{"compound": "CrScSe₂S", "space_group": "P1̄", "method": "r²SCAN", "average volume per atom [Å3/atom]": 21.0}
{"compound": "Li₃H₂", "space_group": "R3̄m", "method": "vdW-DF-cx", "average volume per atom [Å3/atom]": 10.5}
{"compound": "Tl2AgCuI4", "space_group": "I-42m", "method": "r²SCAN+rVV10", "average volume per atom [Å3/atom]": 31.9}
{"compound": "Al₃SrSi", "space_group": "P4/mmm", "method": "r²SCAN", "average volume per atom [Å3/atom]": 21.2}
{"compound": "PtBaS₂", "space_group": "Cmcm", "method": "r²SCAN+rVV10", "average volume per atom [Å3/atom]": 25.4}
{"compound": "CuSc₃O", "space_group": "R3̄c", "method": "r²SCAN+rVV10", "average volume per atom [Å3/atom]": 15.8}
{"compound": "CsHBr₂", "space_group": "Cmce", "method": "r²SCAN+rVV10", "average volume per atom [Å3/atom]": 36.1}
{"compound": "Ni₂NbMgSb₂", "space_group": "P4̄m2", "method": "r²SCAN", "average volume per atom [Å3/atom]": 18.0}
{"compound": "Na3Sc(BO3)2", "space_group": "Pnnm", "method": "r²SCAN", "average volume per atom [Å3/atom]": 11.7, "measured": "Na3Sc(BO3)2 (P21/c): volume 11.13 Å³/atom (153 K, diffraction)"}
{"compound": "TaGaCa₂O₆", "space_group": "P2₁/c", "method": "r²SCAN", "average volume per atom [Å3/atom]": 11.5}
{"compound": "CoFe₃N", "space_group": "Pm3̄m", "method": "r²SCAN", "average volume per atom [Å3/atom]": 10.7}
{"compound": "ZnPt₂Mn", "space_group": "I4/mmm", "method": "GGA-PBE", "average volume per atom [Å3/atom]": 14.7}
{"compound": "CsCu2I3", "space_group": "Cmcm", "method": "HSE", "average volume per atom [Å3/atom]": 38.1, "measured": "volume 34.94 Å³/atom (diffraction)"}
{"compound": "Sn₃SeS₂", "space_group": "P3₁", "method": "r²SCAN", "average volume per atom [Å3/atom]": 26.4}
{"compound": "Ni₆NbZr", "space_group": "P6̄m2", "method": "r²SCAN", "average volume per atom [Å3/atom]": 12.4}
{"compound": "AlCu₂Ba", "space_group": "R3̄m", "method": "r²SCAN", "average volume per atom [Å3/atom]": 22.9}
{"compound": "VYBa₂O₆", "space_group": "Amm2", "method": "r²SCAN", "average volume per atom [Å3/atom]": 15.5}
{"compound": "SnO (stannous oxide)", "space_group": "P2₁/c", "method": "HSE", "average volume per atom [Å3/atom]": 21.0, "measured": "SnO (P4/nmm): volume 17.46 Å³/atom (diffraction)"}
{"compound": "Y₃H₂", "space_group": "P6₃/mmc", "method": "r²SCAN+rVV10", "average volume per atom [Å3/atom]": 20.5}
{"compound": "CsCd4SnSb2", "space_group": "P4/mmm", "method": "GGA-PBEsol", "average volume per atom [Å3/atom]": 30.2}
{"compound": "PbMg₃Se", "space_group": "P4̄m2", "method": "r²SCAN+rVV10", "average volume per atom [Å3/atom]": 26.7}
{"compound": "rock-salt titanium monocarbide", "space_group": "Fm3̄m", "method": "r²SCAN", "average volume per atom [Å3/atom]": 10.1, "measured": "volume 10.13 Å³/atom (diffraction)"}
{"compound": "Cu₂SrP₂", "space_group": "I4/mmm", "method": "r²SCAN", "average volume per atom [Å3/atom]": 16.6}
{"compound": "U2Zr3SnSb3", "space_group": "P63/mcm", "method": "r²SCAN", "average volume per atom [Å3/atom]": 23.4}